Simulation summary

When La3WN5 [P6_3mc, no. 186] is calculated with r2SCAN, the atomic volume is 16.5 Å3/atom.
When Cs2Se [Pbca] is calculated with r2SCAN, the atomic volume is 45.9 Å3/atom.
We ran r2SCAN+U+rVV10 on Sr3Fe2O5Br2 [I4/mmm, no. 139] and found that its calculated band gap is 2.65 eV.
We ran r2SCAN on BaAlBO4 [P63] and found that its density is 4.46 g/cm³, its signed distance to the hull of all other phases (positive above) is 29 meV atom⁻¹ and its atomization energy per atom is 6.40 eV/atom.
We ran r2SCAN on LiAu7 [Im-3m, no. 229] and found that its atomic volume is 17.3 Å3/atom.
We ran r2SCAN on TiFeSi [P-62m, no. 189] and found that its elastic shear modulus is 100 GPa and its Young's modulus is 248 GPa.
We ran r2SCAN on MoGeSi [Pnma, no. 62] and found that its atomic volume is 14.9 Å3/atom.
We ran r2SCAN on Cs2Pt3Se4 [Fmmm, no. 69] and found that its atomic volume is 29.9 Å3/atom.
When InTaF6 [R-3] is calculated with r2SCAN, the calculated smallest direct gap is 4.13 eV.
We ran PBE on NpPd2 [Fd-3m, no. 227] and found that its heat of formation is -0.33 eV/atom.
When rhombohedral BiFeO3 is calculated with r2SCAN+U+rVV10, the net magnetization is 0.00 μB/atom. When BiFeO3 (perovskite) is measured, the saturation moment per atom is 0.01 μB (in a saturating field, 5 K, weak ferromagnetism of canted antiferromagnet, epitaxial film, SQUID magnetometry).
When Gd3Ag2Al7 [R-3m, no. 166] is calculated with r2SCAN, the atomic volume is 19.6 Å3/atom. As measured, it has a volume of 19.67 Å³/atom (diffraction).
We ran r2SCAN+D4 on A-type Yb2O3 and found that its maximum atomic magnetic moment μ_max is 0.91 Bohr magnetons, its magnetic polarization J is 0.00 T and its energy by which FM order is favored over the best competing order is -2 meV per magnetic atom. When Yb2O3 (Ia-3) is measured, the ordered moment is 1.86 μB (for Yb, 1.25 K, site II).
We ran r2SCAN on TaCoGe [Pnma] and found that its B0 is 233 GPa.
When Ca2BN2(N3) [C2/m] is calculated with r2SCAN+rVV10, the calculated smallest direct gap is 3.01 eV.
When LiBaBi [P6_3/mmc, no. 194] is calculated with r2SCAN, the density is 5.81 g/cm³ and the atomization energy per atom is 3.00 eV/atom.
When Tb2CuGe4O12 [P-1, no. 2] is calculated with PBE, the heat of formation is -2.05 eV/atom.
When NiAs-type CoSb is calculated with PBE, the density is 8.86 g/cm³, the signed distance to the hull of all other phases (positive above) is -14 meV atom⁻¹, the atomization energy per atom is 3.99 eV/atom and the density of states at the Fermi level is 0.66 per eV per atom. In the lab, it shows a density of 8.72 g/cm³ (hexagonal).
When PI4Cl3 [P21/m] is calculated with r2SCAN+D4, the density is 3.03 g/cm³.
We ran PBE0 on MgHfO3 [R32, no. 155] and found that its atomic volume is 11.5 Å3/atom.
We ran PBE on CsTmCdTe3 [Cmcm] (remark: 4f levels left out) and found that its calculated smallest direct gap is 1.56 eV. As measured, CsTmCdTe3 (Cmcm) has a band gap of 2.01 eV (orthorhombic).
We ran r2SCAN+U on Sr3BiFe4O12 [Pmm2, no. 25] (remark: the magnetic order is undecided) and found that its net magnetization is 0.85 μB/atom.
We ran r2SCAN on LiCu2P [P-3m1, no. 164] and found that its net magnetization is 0.00 μB/atom.
We ran r2SCAN on K2Ge4Se9 [P1] and found that its density is 4.12 g/cm³, its signed distance to the hull of all other phases (positive above) is 42 meV atom⁻¹ and its atomization energy per atom is 3.23 eV/atom.
When Na3Ba2V2Se8 [P2, no. 3] is calculated with r2SCAN, the density is 4.23 g/cm³ and the atomization energy per atom is 3.83 eV/atom.
We ran r2SCAN on La3OsIr2Ga3 [P-62m] and found that its elastic shear modulus is 17 GPa and its Young's modulus is 49 GPa.
When Li2VO2 [P-3m1, no. 164] is calculated with r2SCAN, the net magnetization is 0.00 μB/atom.
When Mn2TiIrO6 [R3, no. 146] is calculated with r2SCAN+U, the density is 6.76 g/cm³, the signed distance to the hull of all other phases (positive above) is 95 meV atom⁻¹ and the density of states at the Fermi level is 0.31 per eV per atom.
When CaAl2ThO6 [Pmc2_1, no. 26] is calculated with HSE06, the atomic volume is 10.5 Å3/atom.
We ran PBEsol on CsCd3ScS5 [R3m, no. 160] and found that its constant-volume pressure rise per kelvin at room temperature from DFT-PBEsol is 1.54 MPa/K.
When AgBiHf2O6 [R3] is calculated with r2SCAN, the atomic volume is 13.5 Å3/atom.
We ran PBE on Li4CaBi2 [R-3m, no. 166] and found that its net magnetization is 0.00 μB/atom.